According to PET-OMat-S (machine-learned potential), Zr2HfN3 (P-3m1, trigonal) has a lowest zone-centre optic mode frequency (negative when imaginary) of 67.80 1/cm. At the DFT-r2SCAN level, Ti2PbSrO6 (I4mm, tetragonal) (on the lattice of BaSrTi2O6) (remark: doubtful) shows an electron effective mass m* of 0.72 m0. According to DFT-PBEsol, WP2 (C2/m) (+3% uniaxial strain along [001], other dimensions held) has a mean density of states in a window of roughly ±0.2 eV centred on EF of 0.252 states/eV per atom, an E(ε) − E(0) of 15.28 meV per atom and a uniaxial stress σ (positive in tension) of 11.02 GPa. At the DFT-PBEsol level, Sn3SiGe5C9 (P31m, trigonal) (+1% biaxial strain in the (0001) plane) shows a mean atomic volume of 13.3 A^3/atom. At the DFT (LDA) level, ZnCd2MgS4 (P3m1, trigonal) (-0.8% uniaxial strain along [11-20]) shows a directional harmonic mean hole mass ⟨1/mh*⟩⁻¹ of 0.447 m0. According to DFT-PBEsol, hexagonal Gd2O3 (P-3m1, trigonal) (-3% uniaxial strain along [11-20]) has a directional harmonic mean hole mass ⟨1/mh*⟩⁻¹ of 1.024 m0, a maximum site-projected spin moment of 6.777 μ_B, an E(ε) − E(0) of 3.589 meV per atom and a uniaxial stress σ (positive in tension) of -2.656 GPa. According to DFT-PBE, KLaSn2O6 (P4/mmm) has an electron effective mass m* of 0.19 m0. At the rev-vdW-DF2 level, Ge2SbGaTe5 (P3m1, trigonal) (+1.2% biaxial strain in the (0001) plane) shows a mean atomic volume of 28.7 A^3/atom. At the CHGNet 0.3.0+D3(BJ) (machine-learned potential) level, InSe (R3m, rhombohedral) (+0.75% biaxial strain in the (0001) plane) (remark: without LO-TO splitting) shows a highest-frequency Γ mode without LO–TO splitting of 164 1/cm. When unstrained InSe (gamma (layered), R3m) is measured, the highest zone-centre phonon is 227 cm⁻¹ (Raman). At the WC level, rock-salt CdTe shows an incompressibility of 67 GPa. In experiments on it, the bulk modulus is 68.7 GPa (6-coordinate, high-pressure phase). At the WC level, Zn3Cd2S4Se (R3m, rhombohedral) (at 1.5 GPa) shows a theoretical bandgap of 1.42 eV. At the DFT-PBE level, ZnMgCd2S2Se2 (Fmm2, orthorhombic) shows a longest Se bond length in the first coordination shell of 2.657 Å. At the DFT (LDA) level, PbSi2CGe2 (Imm2) shows a mean atomic volume of 19.3 A^3/atom. At the DFT-PBEsol level, Ga2NP (P3m1, trigonal) shows a formation energy from the elements of -0.27 eV atom⁻¹. According to vdW-DF-C09, HfPtS4 (P2/m) has an electron effective mass m* of 0.43 m0. At the MACE-MPA-0 (machine-learned potential) level, Mg10AlAs (Amm2) (-1.2% uniaxial strain along [010]) shows a mean atomic volume of 21.6 A^3/atom. According to DFT-PBEsol, Al3In2B3N8 (Pm, monoclinic) has a directional harmonic mean hole mass ⟨1/mh*⟩⁻¹ of 0.598 m0. At the DFT-PBEsol level, IrCoNi2Si4 (Pm) (on the lattice of IrPtNi2Si4) shows a mean density of states in a window of roughly ±0.2 eV centred on EF of 0.358 states/eV per atom. According to DFT-r2SCAN, a 2D sheet of Al2SeS (+0.75% biaxial strain in its plane) has an ionization potential of 6.27 eV. At the r²SCAN+rVV10 level, ScB3N4 (Imm2, orthorhombic) (at 3 GPa) shows a unit-cell edge length a of 2.640 Å, a unit cell dimension b of 11.69 Å, a lattice constant c of 5.081 Å, a ρ_calc of 2.826 g/cm3, an average nearest-neighbor distance ⟨dNN⟩ of 1.516 Å and a ⟨d⟩ from the Sc site to its 3 NNs of 1.840 Å. According to DFT-PBEsol, In6NP5 (C222, orthorhombic) has a theoretical bandgap of 0.00 eV. According to DFT-PBEsol, NbTaO5 (Pm, monoclinic) has a mean atomic volume of 13.7 A^3/atom. At the PET-MAD-S 1.6 (machine-learned potential) level, Ta2O5 (Cmmm) (+2.25% biaxial strain in the (001) plane, other dimensions held) (remark: without LO-TO splitting) shows a highest-frequency Γ mode without LO–TO splitting of 733 1/cm. According to DFT-PBEsol, Ga2CoFe (P4/mmm, tetragonal) has a mean density of states in a window of roughly ±0.2 eV centred on EF of 0.739 states/eV per atom, an average electron speed at the Fermi level of 2.680 10⁵ m/s, a spin polarization near EF of -50.85 % and a maximum site-projected spin moment of 0.487 μ_B. According to WC, ErS (Fm-3m) (-1.2% uniaxial strain along [001]) (remark: not the ground state) has a mean density of states in a window of roughly ±0.2 eV centred on EF of 7.463 states/eV per atom, an average electron speed at the Fermi level of 0.314 10⁵ m/s, a spin polarization near EF of -97.48 % and a maximum site-projected spin moment of 2.293 μ_B. At the DFT-r2SCAN level, SnGe (Imm2, orthorhombic) (+2% uniaxial strain along [010]) shows a unit-cell edge length a of 4.317 Å, a unit cell dimension b of 4.421 Å, a lattice constant c of 18.32 Å, a ρ_calc of 5.452 g/cm3, an average nearest-neighbor distance ⟨dNN⟩ of 2.624 Å and a min. Ge–1NN distance of 2.547 Å. According to DFT-r2SCAN, Al5Ni4Co (P4/mmm, tetragonal) has a mean density of states in a window of roughly ±0.2 eV centred on EF of 0.444 states/eV per atom. According to DFT-HSE06, a 2D sheet of SbInSe2Te (remark: doubtful) has a conduction band minimum below the vacuum level of 4.74 eV. According to SevenNet-0 (machine-learned potential), Mo3Ta3N4 (P4mm, tetragonal) (+1% uniaxial strain along [110], other dimensions held) has an E(ε) − E(0) of 1.713 meV per atom and a uniaxial stress σ (positive in tension) of 4.602 GPa. According to DFT (LDA), a 2D sheet of TeMoO6 has an average nearest-neighbor distance ⟨dNN⟩ of 1.816 Å, a thickness d from the bottommost to the topmost atom of 6.332 Å, a unit-cell edge length a of 3.727 Å, a unit cell dimension b of 3.767 Å and a ⟨d⟩ from the Te site to its 5 NNs of 1.923 Å. At the HSE06@PBE level, Li2S (Pnma) shows a theoretical bandgap of 4.91 eV. According to LAK, CoRuV2Si2 (R-3m, rhombohedral) has a theoretical bandgap of 0.00 eV.